DFT results

revPBE predicts that Ag2Sn2Sr (I4/mmm) has a density of states within about 0.2 eV of the Fermi level of 0.365 states/eV per atom.
LDA gives B3GaP4 (P-43m) a mean electron mass of 0.24 m_e.
r²SCAN predicts that LaOPZn (P4/nmm) (+1% biaxial strain parallel to (100)) has a hole mass (harmonic mean over directions) of 0.439 m_e, an energy relative to the unstrained cell of 1.831 meV/atom and a mean in-plane stress, positive in tension of 1.659 GPa.
PBEsol+D3(BJ) gives SnGeO4 (Cmmm) (+2% biaxial strain in the (001) plane) an energy relative to the unstrained cell of 8.135 meV/atom and a mean in-plane stress, positive in tension of 5.694 GPa.
r²SCAN+D3(BJ) gives MoReS4 (Pm) a density of states within about 0.2 eV of the Fermi level of 0.498 states/eV per atom.
GGA-PBEsol predicts that Ge2S5Sb2 (Cm) (-1% biaxial strain parallel to (001)) has an energy relative to the unstrained cell of 2.079 meV/atom and a mean in-plane stress, positive in tension of -1.339 GPa.
r²SCAN gives Bi2RuFeO6 (R3) (+1.5% uniaxial strain along [0001]) a density of states within about 0.2 eV of the Fermi level of 0.502 states/eV per atom, a spin polarisation near the Fermi level of 61.71 % and a largest spin moment on one atom of 3.963 μB.
PW91 predicts that AsCaPRu2 (I4mm) (remark: doubtful: it includes the strain energy of another functional's geometry) has an energy of formation of -0.77 eV/atom.
PW91 predicts that full-Heusler GeMnNi2 has a theoretical band gap of 0.00 eV.
PBE+D4 predicts that In6GaAlN8 (P3m1) (-1.5% uniaxial strain along [0001]) has a mean electron mass of 0.06 m_e.
r²SCAN+rVV10 gives Sr2BiNbO6 (Amm2) an energy of formation of -2.57 eV/atom.
In experiments on unstrained Ti2N (I41/amd), the volume is 12.58 Å³/atom (diffraction). PET-OMat-S (machine-learned potential) gives δ′-Ti2N (I41/amd) (-0.5% biaxial strain in the (100) plane) a volume of 12.7 Å³/atom.
PW91 predicts that Co3Fe (P4/mmm) has a net moment of 1.88 μB/atom.
GGA-PBEsol gives Ge3Si2Sn (Imm2) a lattice constant a of 4.044 Å, a lattice constant b of 12.12 Å, a lattice constant c of 5.726 Å, a density of 4.649 g/cm³, a mean distance to the nearest neighbour of 2.430 Å and a shortest distance from Sn to its first shell of neighbours of 2.595 Å.
GGA-PBEsol predicts that CdHgTe2 (P4/mmm) has a volume of 27.1 Å³/atom.
GGA-PBE predicts that InGaAs2 (P3m1) (+3% biaxial strain in the (11-20) plane) has an energy relative to the unstrained cell of 15.58 meV/atom and a mean in-plane stress, positive in tension of 3.146 GPa.
In experiments on O3SnZn (phase not stated), the band gap is 3.5 eV (1e+20 carriers per cm³). HSEsol predicts that O3SnZn (C2/m) has a theoretical band gap of 2.26 eV.
r²SCAN gives MoTa2VO8 (Cm) (-0.5% biaxial strain in the (001) plane) a net moment of 0.25 μB/atom.
GGA-PBEsol gives CoCuSi4 (R-3m) a volume of 13.4 Å³/atom.
HSE03 predicts that ZnTlGaO4 (R3m) (-2% uniaxial strain along [11-20]) has a theoretical smallest direct gap of 1.533 eV.
HSE predicts that InN6Sc2Y3 (P3m1) has a theoretical band gap of 1.46 eV.
GGA-PBEsol gives Ga2S4Zn (P-42m) a lowest optical phonon at the zone centre (negative if imaginary) of 97.51 cm⁻¹, a mean electronic relative permittivity of 6.307, a long-wavelength refractive index (mean over directions) of 2.511 and a birefringence (extraordinary less ordinary index) of -0.016.
GGA-PBE gives Hf4O15Pb5Zr (Cmm2) a lattice constant a of 5.884 Å, a lattice constant b of 29.42 Å, a lattice constant c of 4.247 Å, a density of 9.404 g/cm³, a mean distance to the nearest neighbour of 2.154 Å and a shortest distance from Zr to its first shell of neighbours of 1.983 Å.
GGA-PBEsol gives Hf2N3Nb (I4/mmm) ([001] axis strained uniaxially by -1.2%) a density of states within about 0.2 eV of the Fermi level of 0.349 states/eV per atom, an energy relative to the unstrained cell of 3.141 meV/atom and a uniaxial stress, positive in tension of -7.655 GPa.
PBE+D3(BJ) gives NbS4Sn (P-6m2) a volume of 20.0 Å³/atom.
GGA-PBE predicts that TiW4 (R-3m) has a density of states within about 0.2 eV of the Fermi level of 0.449 states/eV per atom.
GGA-PBE predicts that Si2CGe (R3m) has a volume of 15.5 Å³/atom.
r²SCAN predicts that Al2NiRu (Cmmm) ([100] axis strained uniaxially by +2%) has a density of states within about 0.2 eV of the Fermi level of 0.221 states/eV per atom.
rSCAN gives N2PbTi (P4/nmm) (remark: doubtful: it includes the strain energy of another functional's geometry) an energy of formation of -0.79 eV/atom.
GGA-PBE gives NbPtRu5Ta (Pmm2) a density of 13.59 g/cm³, a mean distance to the nearest neighbour of 2.743 Å, a lattice constant a of 3.903 Å, a lattice constant b of 3.912 Å, a lattice constant c of 7.797 Å and a mean distance from the Pt site to its 12 nearest neighbours of 2.772 Å.
GGA-PBEsol gives AgCuTi2 (P4mm) (sheared by +2.25% between the [001] and [100] axes) a mean distance to the nearest neighbour of 2.640 Å, a shortest distance from Ag to its first shell of neighbours of 2.651 Å and a longest distance from Ag to its first shell of neighbours of 3.241 Å.
PET-OMat-S (machine-learned potential) gives Ga3NiY (Cmmm) a volume of 18.4 Å³/atom.